First-principles data

formula & space group & system & functional & remark & result & measured \\
\hline
orthorhombic intermetallic TaNbMn & Imma, #74 & ferromagnetic & BEEF-vdW & - & D(E) averaged from about 0.4 eV below to about 0.4 eV above E$_F$ 0.948 states/eV per atom; spin polarisation of the electronic states near the Fermi level 13.92 %; maximum site-projected spin moment 0.942 μB & - \\
CsGeI2Br & Pmmm & - & GGA-PBEsol & - & ΔE$_f$ -1.07 eV atom⁻¹ & - \\
Zn3SnCd6S2Te8 & P1 & - & MACE-MPA-0 (machine-learned potential) & - & ΔE$_f$ -0.46 eV atom⁻¹ & - \\
Cu3AsS4 & I-42m & - & r²SCAN & - & volume per atom 18.1 Å³/atom & Cu3AsS4 (Pmn21): volume = 18.37 Å³/atom (diffraction) \\
MoWO6 & P4mm & -1.6% uniaxial strain along [110] & r²SCAN & - & average transverse strain 0.449 % & - \\
Np & P4/nmm & +3.6% biaxial strain in the (001) plane & SOGGA11 & without LO-TO splitting & highest phonon wavenumber at q = 0 (without LO–TO splitting) 159 cm^-1 & - \\
monoclinic cobalt copper indium antimonide CoCuInSb & P2/m, #10 & [010] axis strained uniaxially by -0.8% & r²SCAN & - & D(E) averaged from about 0.2 eV below to about 0.2 eV above E$_F$ 0.492 states/eV per atom; E$_{strain}$ 0.518 meV atom⁻¹; applied uniaxial stress (σ > 0 for tension) -1.022 GPa & - \\
orthorhombic intermetallic Nb$_3$FeCu & Fmmm, #69 & (001) biaxial strain, ε$_∥$ = -2.25%, ε$_⊥$ = 0 & r²SCAN & - & calculated band gap E$_g$ 0.00 eV & - \\
orthorhombic intermetallic HfTiCu & Cmmm, #65 & - & optB88-vdW & - & volume per atom 17.0 Å³/atom & - \\
tetragonal copper aluminum telluride Cu$_3$AlTe$_4$ & I$\bar{4}$2m, #121 & [001] axis strained uniaxially by +2% & r²SCAN & - & cell length a 5.857 Å; c 12.23 Å; density ρ 5.762 g/cc; average distance from each atom to its closest neighbor 2.561 Å; shortest Te nearest-neighbour distance 2.548 Å; maximum first-shell bond length around tellurium 2.635 Å & - \\
VTe & Cmcm & +2.4% uniaxial strain along [100] & GGA-PBEsol & doubtful: the result may have an error that comes from the set-up or the analysis & maximum site-projected spin moment 1.827 μB & - \\
trigonal intermetallic Co$_4$Pd$_3$Ni$_3$ & P3m1, #156 & [11$\bar{2}$0] axis strained uniaxially by -1% & GGA-PBEsol & - & calculated band gap E$_g$ 0.00 eV & - \\
tetragonal palladium platinum silicide PdPtSi$_2$ & P4mm, #99 & [100] axis strained uniaxially by -1% & HSE & - & volume per atom 14.2 Å³/atom & - \\
LaPtSn2Si & I4mm & on the lattice of LaPtGe2Si & PET-OMat-S (machine-learned potential) & - & bulk modulus B 176 GPa & - \\
cubic vanadium platinum nitride V$_3$PtN & Pm$\bar{3}$m, #221 & - & MACE-MPA-0 (machine-learned potential) & - & lowest zone-centre optic mode frequency (negative when imaginary) 103.1 cm^-1 & - \\
tetragonal Pb$_4$Sb$_2$S & I4/mmm, #139 & - & N12 & - & D(E) averaged from about 0.2 eV below to about 0.2 eV above E$_F$ 0.294 states/eV per atom & - \\